Computed values

ordered Ba0.5Ca0.5TiO3 (space group P4/mmm) by PBEsol -> unit-cell edge length a 5.545 Å, cell length c 3.905 Å, crystallographic density Dx 5.104 g/cm^3, average nearest-neighbor distance 2.116 Å, average distance between Ca and its 12 nearest neighbours 2.746 Å
ordered Si0.5Ge0.5 (space group Iba2) by PET-OMAD-S (machine-learned potential) -> V/N 19.3 Å3/atom
NbSSe (space group R3m) by PBE+D3(BJ) -> V/N 19.6 Å3/atom
Ti4CrMoN6 (space group C2/m) by PBE -> computed electronic band gap 0.00 eV
ordered TaW0.5Mo0.5C2 (space group C2), N_C center (next to 2 Mo, 3 Ta and 1 W), substitution level 1/12 by PET-OMAD-S (machine-learned potential) -> energy of substitution -1.90 eV
D03 Fe3Ni, neutral V_Ni center, Fe-rich case, periodic cell with 32 atoms by PBEsol -> formation enthalpy 2.10 eV
Nb2MoCN2 (space group P-6m2), In_Mo center, substitution level 1/4 by r2SCAN -> energy of substitution 3.69 eV
CrZrN2 (space group P4/mmm) by PBE -> total magnetic moment per atom 0.71 μB/atom
ordered W0.5Mo0.5Se0.5Te1.5 (space group P3m1), neutral Se_i center, 24-atom supercell, referenced to the pure elements by PBE (remark: doubtful: it includes the strain energy of another functional's geometry) -> formation enthalpy 3.34 eV
ScSbSeTe2, 2D slab by vdW-DF-cx -> ionization potential 5.32 eV
ordered MoSe0.5Te1.5 (space group P3m1), neutral V_Se center, 24-atom supercell, referenced to the pure elements by vdW-DF-cx (remark: doubtful: it includes the strain energy of another functional's geometry) -> formation enthalpy 3.79 eV
ordered Sn0.5Si0.5 (space group F-43m) by PET-OMat-S (machine-learned potential) -> Debye temperature from elastic constants 312.7 K
C49 TiSi2 (space group Cmcm), (100) surface, 5.3 Å film by PBEsol -> work function 4.44 eV [lab value: TiSi2 (Fddd): work function 4 eV]
ZrSSe (space group R3m) by PBE+D3(BJ) -> V/N 22.9 Å3/atom
sphalerite (zinc(II) sulfide) by PET-OMAD-S+D3(BJ) (machine-learned potential) -> bulk modulus K 81 GPa [lab value: bulk modulus 75 GPa (zincblende)]
(111)-oriented fluorite-type cobalt disilicide surface (space group Fm-3m), d_slab = 6.2 Å by AM05 (remark: doubtful: it includes the strain energy of another functional's geometry) -> specific surface energy 1.64 J m-2
2H-silicon carbide, B_C center, substitution level 1/18 by PBEsol -> energy of substitution 2.22 eV
Zn2SeTe (space group R3m) by PBE -> V/N 26.5 Å3/atom
(11-20)-oriented ordered Mg0.5Zn0.5O surface (space group R-3m), d_slab = 7.4 Å by HSE06@PBE -> ionization potential 6.03 eV
TaN (space group P-62m), (10-10) surface, 12.0 Å film by PBEsol -> specific surface energy 3.02 J m-2
AgNO2 (silver nitrite) (space group Imm2), 2D slab, N = 5 layers by PBE+D3(BJ) -> EA 5.50 eV
TaSe2 (space group P63/mmc), sheet, 3 layers by optB88-vdW -> work function 5.57 eV [lab value: TaSe2 (P63/mmc): work function 5.5 eV (film, 4 layers, in-situ ultraviolet photoemission)]
AgCuIn4, (100) surface slab, ≈10 Å thick, In → Pd substitution at the outermost In sites by WC (remark: doubtful) -> near-Fermi-level density of states (DOS, window half-width ≈ 0.2 eV) 0.284 states/eV per atom
rock-salt ScN (space group Fm-3m), neutral N interstitial, 54-atom cell, Sc-rich by PBEsol -> formation enthalpy 7.63 eV
In2AlPAs2 (space group Cm) by PET-MAD-S 1.6 (machine-learned potential) -> V/N 25.5 Å3/atom
hexagonal WSi2 (space group P6222), (11-20) surface, 7.6 Å film by r²SCAN+rVV10+SOC -> specific surface energy 2.43 J m-2
(11-20)-oriented Al2CTe surface (space group R3m), d_slab = 9.1 Å by r2SCAN -> EA 3.81 eV
CoNi2Al3 (space group P-3m1), Ga_Co center, substitution level 1/6 by PBEsol -> near-Fermi-level density of states (DOS, window half-width ≈ 0.4 eV) 0.508 states/eV per atom
(001)-oriented pyrite iridium ditelluride surface, d_slab = 9.8 Å by PBE -> work function 4.50 eV [lab value: IrTe2 (P-3m1): work function 5.3 eV (single crystal, (001) face, 298 K, photoemission secondary-electron edge)]
Cr3Fe3Ge2 (space group P-6m2) by PBE -> unit-cell edge length a 5.113 Å, cell length c 4.269 Å
CsBiF6 (cesium hexafluorobismuthate) (space group R-3), (11-20) surface plane, d_slab = 12.0 Å by HSE06@PBE -> EA 6.08 eV
ScInSi2O7 (space group C2), neutral Si_i center, 33-atom supercell, referenced to the pure elements by LDA (remark: doubtful: it includes the strain energy of another functional's geometry) -> formation enthalpy 2.83 eV